Computed values

When the strontium manganese tin bromide SrMnSnBr6 (space group #163) is calculated with r²SCAN+U+rVV10, the V/N is 32.2 Å³/atom.

We ran DFT-r2SCAN on Zr3Ru4Zn (space group R-3m) and found that its V/N is 16.3 Å³/atom.

When the Y-Ag-Zn compound YAg6Zn6 (space group #71) is calculated with DFT-r2SCAN, the V/N is 16.6 Å³/atom.

When Sr2YbSbO6 (space group P21/c) is calculated with DFT-r2SCAN, the V/N is 13.8 Å³/atom.

When the Ta-Rh-Al compound Ta2RhAl3 (space group #194) is calculated with DFT-r2SCAN, the V/N is 15.2 Å³/atom.

When Sc3IrGaAl2Ge2 (space group Amm2) is calculated with DFT-r2SCAN, the V/N is 17.4 Å³/atom.

When Re2BrCl8 (space group C2/m) is calculated with r²SCAN+rVV10, the V/N is 26.5 Å³/atom.

When C3H5CdCl3N2 (C2/c) is measured, the volume is 14.01 Å³/atom (173 K, diffraction). We ran r²SCAN+rVV10 on C3H5CdCl3N2 (space group #15) and found that its V/N is 13.7 Å³/atom.

We ran DFT-r2SCAN on the Ba-Ga-Sn compound Ba2GaSn4 (space group #11) and found that its V/N is 34.5 Å³/atom.

When the Hf-Au-Zn compound Hf2AuZn (space group #123) is calculated with DFT-r2SCAN, the V/N is 18.6 Å³/atom.

When the yttrium gold aluminum silicide YAuAl4Si2 (space group #166) is calculated with DFT-r2SCAN, the V/N is 19.4 Å³/atom.

We ran r²SCAN+rVV10 on C15H12O2S (space group #2) and found that its V/N is 9.7 Å³/atom.

When the thallium beryllium plutonium fluoride TlBe2PuF8 (space group #2) is calculated with r²SCAN+U, the V/N is 14.7 Å³/atom.

When the indium aluminum chromium oxide In2AlCrO6 (space group #146) is calculated with r²SCAN+U, the V/N is 10.6 Å³/atom.

When the lithium mercury arsenide LiHgAs (space group #70) is calculated with DFT-r2SCAN, the V/N is 23.7 Å³/atom.

We ran DFT-r2SCAN on Ba6SrCa2 (space group Fmmm) and found that its V/N is 60.7 Å³/atom.

We ran r²SCAN+rVV10 on Tl2MnSb2Se6 (space group #12) and found that its V/N is 27.3 Å³/atom.

We ran DFT-r2SCAN on the Y-Pd-Pt-Ga compound Y2PdPtGa4 (space group #38) and found that its V/N is 18.3 Å³/atom.

We ran DFT-r2SCAN on the magnesium plutonium iridium oxide Mg2PuIrO8 (space group #65) and found that its V/N is 11.5 Å³/atom.

We ran r²SCAN+rVV10 on the cesium yttrium bismuth sulfide Cs3YBi2S6 (space group #12) and found that its V/N is 29.6 Å³/atom.

Experimentally, Rb5LiNiSi2O8 (C2/c) has a volume of 17.51 Å³/atom (diffraction). We ran r²SCAN+U on Rb5LiNiSi2O8 (space group C2/c) and found that its V/N is 17.5 Å³/atom.

We ran r²SCAN+rVV10 on NaSrTbCl6 (space group P-31c) and found that its V/N is 28.4 Å³/atom.

When Dy3Zn11 (space group Immm) is calculated with DFT-r2SCAN, the V/N is 17.3 Å³/atom.

When the barium arsenide Ba2As3 (space group #14) is calculated with r²SCAN+rVV10, the V/N is 30.8 Å³/atom.